First-principles data

GGA-PBE predicts that InF$_3$ (Pm$\bar{3}$m, No. 221) has a mean atomic volume of 18.3 Å^3/atom. Experimentally, InF3 (R-3c) has a volume of 15.19 Å³/atom (diffraction).
GGA-PBEsol gives Cd3MnO4 (Pm-3m) a mean atomic volume of 12.5 Å^3/atom.